Calculated properties

- Sc2AlP3 (P-6m2), pressurized to 10 GPa: WC N(E) within ~0.2 eV of EF 0.196 states/eV per atom
- PbFeZr2O6 (P4/mmm), same cell size and shape as PbCaZr2O6: DFT-PBEsol N(E) within ~0.2 eV of EF 0.390 states/eV per atom, spin polarisation near the Fermi level -100 %, maximum local spin moment 3.637 Bohr magnetons
- rock-salt TiN, uniaxial strain ∥ [111]: -0.8%: MEAM (force field) mean atomic volume 9.5 Å³ per atom; vs measured: unstrained TiN (Fm-3m): volume 9.51 Å³/atom (diffraction)
- In6P5As (C222), +3% isotropic strain within the (001) plane: HSE06@PBE calculated band-gap energy 0.81 eV
- TaCo7 (P4/mmm): PET-OMat-S (machine-learned potential) heat of formation -0.06 eV atom⁻¹
- CsYV2O6 (P4/mmm): DFT-PBE mean atomic volume 12.0 Å³ per atom
- ZrTiCo2Sb2 (P-4m2): DFT-PBEsol heat of formation -0.75 eV atom⁻¹
- InSc2AlN4 (P-4m2), -0.75% isotropic strain within the (001) plane: AM05 electron effective mass m* 0.31 m₀
- orthorhombic GeS, uniaxial strain ∥ [001]: -1%: HSE06@PBE (remark: doubtful: the k-points may have missed a band edge, or a crossing of bands) calculated band-gap energy 1.57 eV; vs measured: unstrained GeS (Pnma): band gap 1.65 eV
- Ti2HfCN2 (I4mm), +2.4% isotropic strain within the (001) plane: PET-MAD-S 1.6 (machine-learned potential) mean atomic volume 11.0 Å³ per atom
- HgZnSTe (R3m): MS2 N(E) within ~0.2 eV of EF 0.044 states/eV per atom
- ZnHgSeTe (R3m): DFT-PBE (remark: doubtful) elastic stiffness c44 15.07 GPa, Poisson's ratio (Voigt–Reuss–Hill average) 0.341, longitudinal sound velocity vl (polycrystalline) 3.037 km s⁻¹, transverse sound velocity vt of the polycrystalline aggregate 1.493 km s⁻¹, θD from elastic constants 160.6 K
- TaO2Br (P4/mmm): DFT-PBEsol calculated band-gap energy 1.09 eV
- Ba3B2N4 (P212121), +2.4% biaxial strain in the (001) plane: PET-MAD-S 1.6+D3(BJ) (machine-learned potential) mean atomic volume 19.5 Å³ per atom; vs measured: unstrained Ba3B2N4 (P212121): volume 19.25 Å³/atom (diffraction)
- alpha-cristobalite SiO2 (P43212), +6.75% shear strain between [001] and [100]: DFT (LDA) energy relative to the unstrained structure 13.28 meV per atom, shear stress σs 4.189 GPa
- In2GaAlO6 (Cm), +6.75% [100]/[010] shear strain: HSE06@PBE calculated minimum direct band gap 3.162 eV
- InB2AlN4 (P-4m2): PET-OMat-S (machine-learned potential) (remark: without LO-TO splitting) highest optical phonon frequency at Γ 987 1/cm
- W3MoS8 (P-6m2), -1.5% isotropic strain within the (0001) plane: PBE+D3(BJ) energy relative to the unstrained structure 7.492 meV per atom, average in-plane stress (tensile positive) -4.718 GPa
- Sr2ZrRuO6 (I4/m), +1% uniaxial strain along [001]: DFT-PBE calculated band-gap energy 0.00 eV
- Th2Tl (I4/mcm): DFT-PBEsol (remark: without LO-TO splitting) highest optical phonon frequency at Γ 136 1/cm
- TiTaMo2 (P4/mmm): DFT-PBEsol mean atomic volume 15.8 Å³ per atom
- CsNiAsO4 (Pna21): DFT (r2SCAN) maximum local spin moment 1.690 Bohr magnetons
- Sn2GeSe6, 2D sheet: DFT-PBEsol E_vac − E_CBM 5.39 eV
- Lu4Y2O9 (R3): MACE-MPA-0 (machine-learned potential) wavenumber of the lowest-lying optical phonon at the Brillouin zone centre (negative if imaginary) 89.61 1/cm